Simulation summary

Compound & Symmetry & Case & Theory & Remark & Result & experiment \\
\hline
Pb₅SnS₅Te & #156 & -1% biaxial strain parallel to (112̄0) & r2SCAN+rVV10 & - & volume 27.8 Å³ per atom & - \\
Y₁₀CuAu & #139 & - & PET-OMat-S (machine-learned potential) & - & lowest optical phonon at the zone centre (negative if imaginary) 35.31 cm⁻¹ & - \\
Cs₂HgPbS₄ & #5 & - & AK13 & - & calculated smallest direct gap 1.751 eV & - \\
MgLa₂ & #63 & -0.5% biaxial strain parallel to (001) & AM05 & - & density of states within about 0.2 eV of the Fermi level 1.159 states/eV per atom & - \\
Y2CuAgSn & Amm2 & - & HSE06 & - & bulk modulus 72 GPa & - \\
CsRbCdZnF₆ & #216 & - & PBEsol & - & volume 15.8 Å³ per atom & - \\
Cu & #225 & - & PBEsol & - & volume 11.4 Å³ per atom & volume = 11.81 Å³/atom (diffraction) \\
SrLaYF₈ & #5 & - & HSE06 & doubtful: it includes the strain energy of another functional's geometry & energy of mixing from SrY2F8 and SrLa2F8 in the C2/m structure 9.356 meV/atom & - \\
Rb₂NbSeCl₅ & #107 & - & r2SCAN+D3(BJ) & without LO-TO splitting & top optical phonon 347 cm⁻¹ & - \\
RuIn₃ & #136 & +2.4% biaxial strain parallel to (110), zero out-of-plane strain & Hartree-Fock & - & calculated band gap 4.15 eV & - \\
Ba₂Zn₄Bi₃P & #21 & -1.5% biaxial strain parallel to (001) & PBEsol & without LO-TO splitting & top optical phonon 221 cm⁻¹ & - \\
GaAl₂As₂Sb & #119 & - & HSE06 & - & calculated smallest direct gap 1.747 eV & - \\